Simulation summary

Pb3S2Te [No. 63] by PET-OMat-S (machine-learned potential) => ΔH_f -0.5 eV atom⁻¹
BAlAsBi [No. 156], keeping the BAlAsSb lattice by r²SCAN+rVV10 => calculated E_gap 0.4 eV
NaCl-type AgCl, (001) biaxial strain, ε = +2% by PET-OMat-S (machine-learned potential) => total energy per atom referenced to zero strain 1.647 meV atom⁻¹, ⟨σ_∥⟩ (tension positive) 0.564 GPa
PdNi [R-3m], +1.5% biaxial strain in the (0001) plane, other dimensions held by DFT-PBE => mean distance to the closest neighbouring atom 2.643 angstrom, minimum first-shell coordination distance d_min of Pd 2.643 angstrom, d_max from Pd to its first coordination shell 2.739 angstrom
La2WO6 [P212121], -1% uniaxial strain along [010] by PBE0@PBE => calculated minimum direct energy gap 5.878 eV
scheelite-type KTcO4 [No. 88], pressurized to 12 GPa by DFT-PBE => average volume per atom 14 A^3/atom; vs lab value: KTcO4 (I41/a) at ambient pressure: volume = 16.99 Å³/atom (diffraction)
NbP [No. 109], (110) biaxial strain, ε = -1% by DFT-PBEsol => lattice strain perpendicular to the (110) planes 0.448 %
TiOsP [No. 189], (10-10)-plane biaxial strain: -3%, cell clamped out of plane by DFT-PBE => calculated E_gap 0.0 eV; vs lab value: unstrained TiOsP (C22 (Fe2P type), P-62m): band gap = 0 eV (a metal, no gap)